Simulation summary

- Li8Cu (space group No. 139): SCAN (remark: doubtful: it includes the strain energy of another functional's geometry) E_f 0.01 eV/atom
- La4SbP2Te (space group P2/m): r2SCAN E_f -1.80 eV/atom
- Pt7AlGe2 (space group I4/mmm): r2SCAN E_f -0.54 eV/atom
- YLuGe2O7 (space group No. 5): PBEsol E_f -2.64 eV/atom
- Ca2LaAuSe4 (space group No. 65): r2SCAN+D3(BJ) (remark: doubtful: it includes the strain energy of another functional's geometry) E_f -1.76 eV/atom
- CdGeTeO6 (space group No. 163): PBEsol E_f -1.39 eV/atom
- AlBiS (space group C2/m): r2SCAN+D3(BJ) E_f -0.64 eV/atom
- Mg2HgZn2Te5 (space group No. 160): MACE-MPA-0 (machine-learned potential) E_f -0.58 eV/atom
- CsRb2PO4 (space group I-42m): vdW-DF-cx E_f -2.26 eV/atom
- KSbF4 (space group No. 5): SevenNet-0 (machine-learned potential) E_f -2.54 eV/atom
- ZrNb2Si2C5 (space group P3m1), P3m1 order with 10% unlike pairs: PBEsol E_f 0.02 eV/atom
- Sr2RhFeSn2 (space group No. 115): r2SCAN (remark: not the ground state; doubtful: it includes the strain energy of another functional's geometry) E_f -0.42 eV/atom
- InGaZnO4 (space group No. 160): PBEsol E_f -1.70 eV/atom
- IrSF (space group P3m1): RPA@r2SCAN E_f -0.84 eV/atom
- SrPt3B (space group No. 99): TM E_f -0.52 eV/atom
- D019 Ti3Al: WC (remark: doubtful: it includes the strain energy of another functional's geometry) E_f -0.28 eV/atom; vs lab value: formation enthalpy = -96 kJ/mol
- TaNb2W4Cr (space group R-3m): BLYP (remark: doubtful: it includes the strain energy of another functional's geometry) E_f 0.03 eV/atom
- Ti4AgAl5 (space group P4/mmm): MS1 (remark: doubtful: it includes the strain energy of another functional's geometry) E_f -0.39 eV/atom
- W5Se8Te2 (space group P3m1): HSE06 (remark: doubtful: it includes the strain energy of another functional's geometry) E_f -0.21 eV/atom
- ordered Ta0.5Nb0.5Zn3 (space group No. 123): PBEsol E_f -0.13 eV/atom
- NbFe2Co8 (space group No. 12): PBEsol E_f -0.01 eV/atom
- NbCoNi2Al4 (space group No. 123): MS-B86bl E_f -0.47 eV/atom
- Na3SbF6 (space group No. 146): PBEsol E_f -2.57 eV/atom
- HfZr5O6 (space group P-62m): SevenNet-0 (machine-learned potential) E_f -2.49 eV/atom